First-principles data

1. NaSb (P21/c): r²SCAN a-axis length 6.788 Å, unit-cell edge length b 6.325 Å, unit-cell parameter c 12.472 Å, β 117.29 °; vs lab value: a = 6.8, b = 6.34, c = 12.48 Å (experimental cell quoted from Crystal Structures 1, on the paper's own axes)
2. Gd5Si3 (P63/mcm): B3LYP a-axis length 8.676 Å, unit-cell parameter c 6.488 Å; vs lab value: a = 8.507 Å (Mn5Si3 type)
3. CaC2-type lutetium dicarbide: GGA-PBEsol a-axis length 3.511 Å, unit-cell parameter c 5.993 Å; vs lab value: a = 3.563, c = 5.964 Å (diffraction)
4. delta-tantalum nitride (Fm-3m): HSE a-axis length 4.374 Å; vs lab value: a = 4.358 Å (powder)
5. K2ZnSn2Se6 (P4/ncc): GGA-PBE a-axis length 8.458 Å, unit-cell parameter c 19.880 Å; vs lab value: a = 8.151, c = 19.57 Å (293 K, diffraction)
6. α-TeO2 (P41212): r2SCAN+D4 a-axis length 4.806 Å, unit-cell parameter c 7.646 Å; vs lab value: a = 4.8 Å (tetragonal)
7. Cs2AgF4 (Cmce): revPBE+D3 a-axis length 14.528 Å, unit-cell edge length b 6.634 Å, unit-cell parameter c 6.634 Å
8. Co2TiSi (Fm-3m): optB86b-vdW a-axis length 5.717 Å; vs lab value: a = 5.743 Å
9. D024 TiPd3 (P63/mmc): HSE a-axis length 5.498 Å, unit-cell parameter c 8.974 Å; vs lab value: a = 5.49, c = 8.98 Å (DO24)
10. filled skutterudite CeFe4P12 (Im-3): DFT-LDA a-axis length 7.657 Å; vs lab value: a = 7.786 Å (filled skutterudite, cubic, single crystal, 150 K, synchrotron X-ray azimuthal scan of 002 reflection at 7161.2 eV)
11. α-BaZn2As2 (Pnma): PBE+D3 a-axis length 9.906 Å, unit-cell edge length b 4.215 Å, unit-cell parameter c 10.840 Å; vs lab value: a = 10.01, b = 4.246, c = 10.91 Å (diffraction, on the paper's own axes)
12. LuIr2 (Fd-3m): HSEsol a-axis length 7.403 Å; vs lab value: a = 7.453 Å (diffraction)